Within PBE, body-centered cubic Mo is found to have a lattice constant a of 3.162 Å, a density ρ of 10.08 g/cm³, an average nearest-neighbor distance ⟨dNN⟩ of 2.738 Å and a mean bond length at the Mo site for 8-fold coordination of 2.738 Å. Experimentally, it has a = 3.147 Å (bcc, 293 K) and a density of 10220 kg/m³, or 10.22 g/cm³ (>99% pure).
Within PBE, olivine-type Mn2S4Si (remark: not the ground state) is found to have a maximum site-projected spin moment of 4.554 μ_B.
Within LDA, ordered Ta0.5Nb0.5C in P4/mmm, tetragonal is found to have a formation energy of -0.68 eV per atom.
Within MACE-MPA-0 (machine-learned potential), RhPtNiAl3 in Amm2 is found to have a bulk modulus B0 of 184 GPa.
The (001) surface of NbIrSi in Pnma (7.3 Å film) was studied in revPBE, where its electronic density of states near the Fermi level (within about 0.2 eV) equals 0.749 states/eV per atom.
Within PBEsol, the (001) As2BaNi2 surface in C2/m, monoclinic (d_slab = 7.8 Å) is found to have a specific surface energy of 0.73 J/m2.
the (010) CoFe surface in Cmmm, orthorhombic (d_slab = 10.1 Å) was studied in PBE, where its specific surface energy equals 2.25 J/m2.
A Pb-for-Au substitution (PbAu) in AuNa5O2S in P4/mmm, tetragonal (site fraction 1/4) was studied in PBE, where its lattice constant a equals 4.603 Å, its lattice constant c equals 8.569 Å, its average distance from the dopant site to its 2 nearest neighbors equals 2.234 Å and its relative change in mean atomic volume equals 0.301 %.
Within HSE03, the (010) ordered Sc0.8Al0.2N surface in Immm, orthorhombic (d_slab = 4.4 Å) is found to have an IP of 3.95 eV.
MoTaW in Fmm2, orthorhombic was studied in PBEsol, where its V/N equals 16.1 Å³/atom.
Within mBJ, a neutral Ti antisite on the Mn site (TiMn) in MnO3Ti-I (40-site supercell) is found to have a total magnetization of the cell of 3 μ_B and a maximum site-projected spin moment of 4.415 μ_B.
Within r2SCAN+SOC, rock-salt SnSe in Fm-3m is found to have a V/N of 27.3 Å³/atom. Experimentally, it has a volume of 27.27 Å³/atom (diffraction).
AlGa4NP4 in Cm, monoclinic was studied in r2SCAN, where its harmonic mean of the directional hole effective masses equals 0.373 m₀.
A neutral Te vacancy (site 2 of 2) in Zn4SSeTe2 in P3m1 (32-atom cell) was studied in HSE06@PBE, where its calculated width of the largest electronic gap close to EF equals 1.519 eV and its calculated gap between the highest occupied and lowest unoccupied levels equals 1.519 eV.
A neutral missing Cd atom (VCd) in ordered Cd0.5Mg0.5S in P3m1, trigonal (36-site supercell) was studied in r2SCAN+D4, where its calculated width of the largest electronic gap close to EF equals 2.411 eV and its calculated gap between the highest occupied and lowest unoccupied levels equals 0.000 eV.
Within PBEsol, the (10-10) CuSe surface in P63/mmc, hexagonal (d_slab = 6.7 Å) is found to have an electronic density of states near the Fermi level (within about 0.2 eV) of 0.643 states/eV per atom.
NiRu in R-3m, rhombohedral was studied in MACE-MPA-0 (machine-learned potential), where its V/N equals 12.6 Å³/atom.
Within PBEsol, the (010) surface of Cu2Al3 in C2/m (4.4 Å film) is found to have a specific surface energy of 1.38 J/m2.
the (110) NbW4 surface in I4/mmm, tetragonal (d_slab = 4.5 Å) was studied in PBEsol, where its WF equals 4.61 eV.
A sheet of MoSeTe in Pmn21 (2 layers) was studied in rVV10 (remark: doubtful), where its IP equals 5.03 eV.
Within PBE, the (101) La2O2Te surface in I4/mmm, tetragonal (d_slab = 7.9 Å) is found to have a CBM depth below vacuum of 1.19 eV.
As4BrCl3Mg8 in R-3m, rhombohedral was studied in PBE+D3 (remark: doubtful: the cell and its end members may not have kept one structure), where its Mg2AsBr–Mg2AsCl mixing energy (R-3m endmembers as reference) equals 2.694 meV/atom.
Within PBE, an In-for-Si substitution (InSi) in chalcopyrite MgP2Si (with 25% indium) is found to have a lattice constant a of 5.790 Å, a lattice constant c of 10.62 Å, an average distance from the dopant site to its 4 nearest neighbors of 2.535 Å and a relative change in mean atomic volume of 5.230 %.
Within PBE+D3(BJ), a sheet of BiSbSe2Te in R3m (2 layers) (remark: doubtful) is found to have a CBM depth below vacuum of 4.26 eV.
the (10-10) CSi surface in P63/mmc, hexagonal (d_slab = 7.4 Å) was studied in PBE, where its WF equals 5.99 eV. In experiments on CSi (6H, P63mc), the work function is 4.7 eV (300 K, n-type).
The (100) surface of Ir2Co in Immm (6.7 Å film) was studied in PBEsol, where its electronic density of states near the Fermi level (within about 0.2 eV) equals 1.361 states/eV per atom, its spin polarisation in the vicinity of the Fermi level equals -19.31 % and its maximum site-projected spin moment equals 1.643 μ_B.
the (110) zinc blende FeN surface (d_slab = 7.4 Å) was studied in RPBE (remark: doubtful: it includes the strain energy of another functional's geometry), where its specific surface energy equals 1.23 J/m2.
beta-N4Si3 was studied in PBE0@PBE, where its calculated electronic band gap equals 6.42 eV. As measured, N4Si3 (amorphous) has a band gap of 5.0 eV (approximate value).
the (001) rock salt ClLi surface (d_slab = 12.8 Å) was studied in LAK, where its CBM depth below vacuum equals 0.74 eV.
Al3GaIn2Sb6 in Cm, monoclinic was studied in r2SCAN, where its formation energy equals -0.24 eV per atom.
Within mBJ, Ge2S5Sb2 in Cm, monoclinic is found to have a calculated electronic band gap of 0.35 eV.
the (10-10) ordered Na0.75Li0.25I surface in R-3m, rhombohedral (d_slab = 3.9 Å) was studied in PBE, where its average nearest-neighbor distance ⟨dNN⟩ equals 2.870 Å, its film thickness measured between the outermost atomic centers equals 3.670 Å and its minimum distance between any two atoms equals 2.556 Å.